Computed values

With hybrid DFT (HSE06), we obtain for Fe₂TaVO₈ (space group Amm2) (remark: doubtful: the step to a band edge, which was taken from another method's bands, may not hold here) a theoretical bandgap of 2.81 eV.

With DFT-PBEsol, we obtain for the ZnNiTe₂(101̄0) surface (space group P3̄m1) (14.6 Å thick layer) a theoretical bandgap of 0.00 eV.

With DFT (r2SCAN), we obtain for ordered Na₂Se₀.₇₅S₀.₂₅ (space group Pm3̄m) a theoretical bandgap of 2.76 eV.

With BLYP, we obtain for CoCuSi₄ (space group R3̄m) a theoretical bandgap of 0.00 eV.

With hybrid DFT (HSE06), we obtain for Ba3CdGe4Si (space group Cm) a theoretical bandgap of 0.00 eV.

With HSEsol, we obtain for Al₆AsP₂Sb₃ (space group P31m) a theoretical bandgap of 0.89 eV.

With PBE+D3(BJ), we obtain for a sheet of Sn2S3Se (space group Cm) (3 layers) a theoretical bandgap of 0.89 eV.

Calculations on a sheet of InGaSe2 with revTPSS yield a theoretical bandgap of 1.96 eV.

In the lab, bulk GeSe2 (amorphous) shows an optical gap of 2.25 eV. With DFT (LDA), we obtain for the GeSe₂(010) surface (space group Fdd2) (9.7 Å thick layer) a theoretical bandgap of 1.29 eV.

With hybrid DFT (HSE06), we obtain for the (11-20) surface of MgPbSSe (space group R3m) (8.1 Å film) a theoretical bandgap of 2.67 eV.

Calculations on the (001) surface of diamond-cubic Ge (space group Fd-3m) (7.2 Å film, hydrogen-capped) with HSEsol yield a theoretical bandgap of 2.13 eV.

When GeS (Pnma) is measured, the band gap is 1.6 eV (nanostructure, 60 layers, absorption edge). With HSE06@PBE, we obtain for a 2D form of orthorhombic GeS (space group Pnma) (5L) a theoretical bandgap of 2.05 eV.

With DFT-PBEsol, we obtain for a (001) film of TiRuSi (about 7 Å thick (on the ordered crystal's own axes), with C for the outermost Si) a theoretical bandgap of 0.00 eV.

When bulk Mg2Sn (antifluorite, Fm-3m) is measured, the band gap is 0.33 eV (0 K). Calculations on the antifluorite Mg₂Sn(111) surface (15.6 Å thick layer) with DFT-PBEsol yield a theoretical bandgap of 0.19 eV.

With DFT-PBE, we obtain for the (100) surface of Li2CN2 (space group I4/mmm) (7.4 Å film) a theoretical bandgap of 3.56 eV.

With DFT (r2SCAN), we obtain for the (110) surface of MgNi2Ga (space group Fm-3m) (4.1 Å film) a theoretical bandgap of 0.00 eV.

With DFT-PBE, we obtain for YSc5N6 (space group C2/m) a theoretical bandgap of 0.00 eV.

In experiments on bulk Ta2O5 (phase not stated), the band gap is 4.0 eV (approximate). Calculations on the Ta₂O₅(010) surface (space group Pmmn) (13.0 Å thick layer) with HSE06@PBE yield a theoretical bandgap of 2.77 eV.

In experiments on bulk CdCl2 (R-3m), the band gap is 6.4 eV (single crystal, near-normal-incidence reflectance). With DFT (LDA), we obtain for a 2D form of CdCl₂ (space group R3̄m) (3L) a theoretical bandgap of 3.35 eV.

Calculations on GaAlNP (space group P3m1) with WC yield a theoretical bandgap of 0.00 eV.

With GW (G₀W₀@PBE), we obtain for In₂AlGaP₃As (space group Pmm2) a theoretical bandgap of 1.44 eV.

When GaSe (two tetralayers, P-6m2) is measured, the band gap is 3.0 eV (few layers, film, 2 layers, 77 K, STS). Calculations on a sheet of GaSe (space group P-6m2) (1 layer) with HSE06@PBE yield a theoretical bandgap of 2.85 eV.

With MS2, we obtain for ScInO₃ (space group R32) a theoretical bandgap of 3.16 eV.

With RPBE+D3, we obtain for the ordered Sn₀.₂₅Ge₀.₇₅(112̄0) surface (space group R3m) (film thickness: 8.3 Å, termination: H) a theoretical bandgap of 0.84 eV.

In the lab, WMoS2Se2 (alloy, P63/mmc) shows an optical gap of 1.74 eV (nanostructure, UV-Vis absorbance). Calculations on a 2D form of WMoS₂Se₂ (space group Pm) (1-layer-thick film) with PBE0@PBE yield a theoretical bandgap of 2.93 eV.

With PW91, we obtain for the CoPdSi₂(100) surface (space group P2₁) (13.8 Å thick layer) a theoretical bandgap of 0.00 eV.

In the lab, AlAs (F-43m) shows a band gap of 2.16 eV (298 K). With DFT-PBE, we obtain for zincblende AlAs a theoretical bandgap of 1.45 eV.

Calculations on Cd₃SeTe₂ (space group I4̄m2) with DFT-PBEsol yield a theoretical bandgap of 0.50 eV.

With DFT-PBEsol, we obtain for a slab cut parallel to the (0001) plane of SiO₂ (≈7 Å thick, O → Se substitution at the outermost O sites) a theoretical bandgap of 2.24 eV.

Measurements on HgTe (F-43m) find a band gap of 0.0 eV (300 K). With hybrid DFT (HSE06), we obtain for HgTe (space group F4̄3m) a theoretical bandgap of 0.00 eV.

Calculations on SnGe₃Si₄C₈ (space group R3m) with DFT-PBEsol yield a theoretical bandgap of 1.18 eV.

With HSE06+D3(BJ), we obtain for ordered Na₀.₇₅Li₀.₂₅F (space group Pm3̄m) a theoretical bandgap of 8.87 eV.